Calculated properties

rhombohedral EuCO$_{3}$ (europous carbonate) (#160) was studied in LAK, where its net magnetic moment μ equals 1.40 μ_B/atom.
Within DFT (LDA), ErSi2 (P6/mmm) is found to have a net magnetic moment μ of 0.82 μ_B/atom.
tetragonal Sr$_{2}$TiMnO$_{6}$ (#123) (+2.4% [110] uniaxial strain) was studied in DFT-PBEsol (remark: not the ground state), where its net magnetic moment μ equals 0.30 μ_B/atom.
trigonal WMo$_{2}$VS$_{8}$ (#156) (ε$_{biax}$ = +3% in the (0001) plane, all other strains zero) was studied in DFT-PBE, where its net magnetic moment μ equals 0.06 μ_B/atom.
Within PBE+U, orthorhombic Sr$_{2}$CrMnO$_{5}$ (#46) is found to have a net magnetic moment μ of 0.78 μ_B/atom.
Within DFT-PBE, trigonal MnVAsSb (#156) (at p = 4 GPa) is found to have a net magnetic moment μ of 0.84 μ_B/atom.
Within r2SCAN+rVV10, orthorhombic Cr$_{3}$Fe$_{3}$Sn$_{2}$ (#38) (remark: doubtful) is found to have a net magnetic moment μ of 0.99 μ_B/atom.
K2OsI5Br (I4mm) was studied in DFT-HSE06, where its net magnetic moment μ equals 0.22 μ_B/atom.
Within DFT-PBEsol, hexagonal LaCrGe$_{3}$ (#194) (+1.5% [11-20] uniaxial strain) is found to have a net magnetic moment μ of 0.27 μ_B/atom. Experimentally, unstrained LaCrGe3 (hexagonal, P63/mmc) has a saturation moment per atom of 0.25 μB.
Within DFT-r2SCAN, tetragonal FeNi$_{2}$ (#139) ((001) biaxial strain, ε = +2.4%) is found to have a net magnetic moment μ of 1.42 μ_B/atom. In experiments on unstrained FeNi2 (alloy, Fm-3m), the saturation moment per atom is 1.444 μB (2 K, SQUID).
Ba2LaMn4O8 (Cmmm) was studied in DFT-r2SCAN, where its net magnetic moment μ equals 1.22 μ_B/atom.
tetragonal MgNi$_{2}$F$_{8}$ (#97) was studied in PBE+U, where its net magnetic moment μ equals 0.18 μ_B/atom.